Calculated properties

RhFeNi2O6 [R3], R3 order with 100% unlike pairs
functional: r²SCAN
calculated energy gap: 0.00 eV

Br (elemental bromine) [Cmce]
functional: r2SCAN+D3(BJ)
calculated energy gap: 1.65 eV

Na5CuO2Te [P4/mmm], +2.4% shear, axes [100] and [001]
functional: r²SCAN
remark: doubtful: the cell may not be fully relaxed
calculated energy gap: 1.88 eV

HI3 [P21/m]
functional: ωB97X
calculated energy gap: 5.91 eV

ordered BaZn2Si1.5Ge0.5O7 [Pm]
functional: HSE
calculated energy gap: 5.05 eV

RuNi2Cu3 [Pm]
functional: HSE
calculated energy gap: 0.00 eV

Ta4Rh5P5 [I-4], under 4 GPa
functional: TASK
calculated energy gap: 1.27 eV

Hf3Fe4Al [R-3m]
functional: HSE
calculated energy gap: 0.00 eV

WO3 (tungstia) [R-3c], lattice parameters set to TeO3 values
functional: GGA-PBEsol
remark: doubtful: two programs disagree under PBEsol
calculated energy gap: 1.49 eV
lab value: WO3 (P21/c): band gap = 2.7 eV (n-type)

BaSeBr [Immm]
functional: DD-r2SCANH
calculated energy gap: 3.64 eV

RbAg2AuS2 [C2/m], ordered C2/m structure with 33% unlike-atom pairs
functional: r2SCANh
calculated energy gap: 2.68 eV

CsLiTeBr4Cl2 [C2], under 2 GPa
functional: GW (G₀W₀@r2SCAN)
calculated energy gap: 4.26 eV

Ta2CoSi2 [P4/mbm]
functional: HSE
calculated energy gap: 0.00 eV

BaTiSe3 (barium titanium selenide) [P6_3/mmc], +2% uniaxial deformation along [0001]
functional: SCAN
calculated energy gap: 0.00 eV
lab value: unstrained BaTiSe3 (P63/mmc): band gap = 0.2 eV (polarised FTIR transmission)

Sc6Zn7 [R-3m]
functional: LDA
calculated energy gap: 0.00 eV

MgAu5Zn2 [I4/mmm], lattice parameters set to MgAu5Ag2 values
functional: HSE
calculated energy gap: 0.00 eV

WRuCoAl [Pmmm]
functional: HSE
calculated energy gap: 0.00 eV

In2AlTe4 [I-4]
functional: GGA-PBEsol
calculated energy gap: 0.00 eV

LiBrF6 [R-3m]
functional: RS-DDH
calculated energy gap: 6.82 eV

TaRhCu4 [F-43m]
functional: WC
calculated energy gap: 0.00 eV

Rb2TlBr3 [Immm], on the lattice of K2TlBr3
functional: RS-DDH
calculated energy gap: 5.41 eV

ZrSiO4 [Cmmm]
functional: HSE12s
calculated energy gap: 3.33 eV
lab value: ZrSiO4 (body-centred tetragonal, I41/amd): band gap = 6.5 eV (approximate experimental value)

Zr3Co2Cu3 [P-62m]
functional: HSE
calculated energy gap: 0.00 eV

Föppl-structure dilithium peroxide, -4.5% (10-10) biaxial strain, out-of-plane dimension fixed
functional: HSE
calculated energy gap: 4.88 eV
lab value: unstrained LiO (P63/mmc): optical gap = 3.0 eV (powder, 295 K, UV/Vis diffuse reflectance)